First-principles data

B5N4P (space group I-4)
functional: r2SCAN meta-GGA
lowest optical phonon at the zone centre (negative if imaginary): 513.4 cm⁻¹
mean lattice thermal conductivity at 300 K: 178.7 W/(m K)
lattice thermal conductivity across the c axis at 300 K: 174.5 W/(m K)
lattice thermal conductivity along the c axis at 300 K: 187.0 W/(m K)
mean lattice thermal conductivity at 300 K with a single isotope of each element: 206.5 W/(m K)

LaSbS2F2 (space group Pmn21), +2.25% biaxial strain in the (001) plane, other dimensions held
functional: DD-r2SCANH
calculated smallest direct gap: 2.903 eV

Al9Y2Sr (space group R-3m), lattice fixed to that of LaY2Al9
functional: DFT (PBEsol)
resistivity from phonons at 300 K (in the basal plane): 27.67 μΩ cm
resistivity from phonons at 300 K (along c): 35.78 μΩ cm
electron-phonon coupling constant λ: 0.315
electrons' mean free path at 300 K: 7.588 nm

InCu (space group P63/mmc)
functional: SevenNet-0 (machine-learned potential)
energy of formation: 0.02 eV/atom

Ga2InSbN4 (space group R3m)
functional: r2SCAN meta-GGA
remark: doubtful: two programs disagree under PBEsol
energy of formation: 0.03 eV/atom

AgSr2O4 (space group I4/mmm)
functional: r2SCAN meta-GGA
density: 5.689 g/cm³
mean distance to the nearest neighbour: 2.136 Å
lattice constant a: 4.047 Å
lattice constant c: 12.37 Å
mean distance from the Ag site to its 6 nearest neighbours: 2.025 Å

Sn2LaKO6 (space group Imm2)
functional: r2SCAN meta-GGA
hole mass (harmonic mean over directions): 1.649 m_e

ordered ZnSe0.4Te0.6 (space group I-4m2)
functional: PBEsol+D3(BJ)
volume: 24.8 Å³/atom

V4NbTi (space group F-43m)
functional: HSE06 hybrid DFT
volume: 14.6 Å³/atom

Ti2Pd2Zn2InAl (space group P-4m2)
functional: optB88-vdW
calculated band gap: 0.00 eV

Ge3S3Se2Te (space group P3m1)
functional: rVV10
density of states within about 0.2 eV of the Fermi level: 0.321 states/eV per atom

GaCoFeTi (space group F-43m)
functional: AM05
density of states within about 0.2 eV of the Fermi level: 0.193 states/eV per atom
mean Fermi velocity: 2.372 10⁵ m/s

AlGa4As3N2 (space group C2)
functional: DFT (PBEsol)
remark: doubtful
mean electronic relative permittivity: 11.68
long-wavelength refractive index (mean over directions): 3.418

ordered KLi2P0.5Sb0.5 (space group Pmm2)
functional: DFT (PBEsol)
bulk modulus: 21 GPa

ε-indium monoselenide, +3.38% shear deformation between [1-100] and [0001]
functional: DFT-LDA
remark: without LO-TO splitting
top optical phonon: 231 cm-1
measured: unstrained InSe (P-6m2): highest zone-centre phonon = 226 cm⁻¹ (Raman scattering)

MgAuSb (space group F-43m)
functional: WC
density of states within about 0.2 eV of the Fermi level: 0.186 states/eV per atom
mean Fermi velocity: 7.138 10⁵ m/s

SnCoCl5F (space group P1), pressure: 2 GPa
functional: PET-OMat-S (machine-learned potential)
volume: 21.2 Å³/atom

ordered Sn0.25Si0.75 (space group P3m1)
functional: PET-OMat-S (machine-learned potential)
volume: 23.9 Å³/atom

AgCaAs (space group F-43m)
functional: HSE06 hybrid DFT
energy of formation: -0.66 eV/atom

ordered Mg0.2Zn0.8S0.8Se0.2 (space group R3m), +3% biaxial strain parallel to (0001), zero out-of-plane strain
functional: HSE06 hybrid DFT
calculated band gap: 2.62 eV

SnB2TiSe6 (space group R-3)
functional: WC
volume: 22.7 Å³/atom

ordered Mg0.5Zn0.5O (space group R-3m), +1.6% axial strain along [0001] at fixed cross-section
functional: DFT-LDA
energy relative to the unstrained cell: 2.599 meV/atom
uniaxial stress, positive in tension: 5.597 GPa

GaAl2N3 (space group Imm2), at 6 GPa
functional: HSE06 hybrid DFT
calculated smallest direct gap: 4.662 eV
measured: GaAl2N3 (alloy, P63mc): band gap = 4.87 eV (film, optical transmittance and reflectance)

L11 PtCu (space group R-3m), at 6 GPa
functional: HSE06 hybrid DFT
lowest optical phonon at the zone centre (negative if imaginary): 112.3 cm⁻¹